| Crystal | Space group | Theory | Result | expt. |
|---|---|---|---|---|
| Ca$_2$In | P$\bar{6}$2m | GGA-PBEsol | calculated E$_g$ 0.00 eV | - |
| C15 PuPt$_2$ | - | GGA-PBEsol | mean atomic volume 18.3 A^3/atom | volume = 18.53 Å³/atom (diffraction) |